HSE gives the (100) surface of NaHgPS4 (I-4) (6.3 Å film) a calculated band gap of 3.31 eV.

MN12-SX predicts that cubic ordered In₀.₇₅Ga₀.₂₅P (Pm-3m, No. 221) has a calculated band gap of 0.00 eV. When In0.75Ga0.25P (P63mc) is measured, the band gap is 1.6 eV (nanostructure, 10 K, photoluminescence assigned to band-to-band emission).